DFT results

## wurtzite BP, cobalt-for-boron substitution (Co_B), 1 in 24
HSE12s results
theoretical largest spacing between adjacent energy levels near the Fermi level: 1.258 eV
theoretical HOMO-LUMO gap: 1.258 eV
experimental value: undoped BP (F-43m): band gap = 2.0 eV (300 K)

## GaAl5P6 [P31m], germanium-for-phosphorus substitution (Ge_P) (site 2 of 3), 1 in 18
r²SCAN results
a-axis lattice constant: 6.694 Å
c-axis lattice parameter: 6.399 Å
average nearest-neighbor distance at the 4-coordinate dopant site: 2.438 Å
ΔV_atom/V_atom: 0.836 %